First-principles data

At the PET-OMAD-S (machine-learned potential) level, the tantalum niobium telluride TaNbTe5 (space group Pm, no. 6) (external pressure of 4 GPa) (remark: doubtful) shows a volume of 32.1 Å³/atom.
In experiments on SnO2 (P42/mnm), the volume is 11.91 Å³/atom (diffraction). According to DFT (PBEsol), tin dioxide (space group Pccn, no. 56) has a volume of 17.9 Å³/atom.
Measurements on unstrained SnCu (P63/mmc) find a volume of 19.33 Å³/atom (diffraction). At the DFT (r2SCAN) level, NiAs-type SnCu (space group P63/mmc) (-0.5% uniaxial strain along [0001]) shows a volume of 18.5 Å³/atom.
At the DFT (PBE) level, ordered Ga0.5Al0.5P (space group R3m, no. 160) (external pressure of 0.5 GPa) shows a volume of 20.8 Å³/atom.
According to PBE+D3(BJ), NbMo3S7Se (space group P3m1, no. 156) has a volume of 17.9 Å³/atom.
According to DFT (PBEsol), In3GaS4 (space group Cmmm) has a volume of 21.1 Å³/atom.
At the rVV10 level, ScB3P4 (space group Imm2, no. 44) (external pressure of 3 GPa) shows a volume of 15.3 Å³/atom.
Experiment gives YTaO4 (P2/c) a volume of 12.25 Å³/atom (diffraction). At the DFT (PBEsol) level, yttrium tantalate (space group I-4m2, no. 119) shows a volume of 14.6 Å³/atom.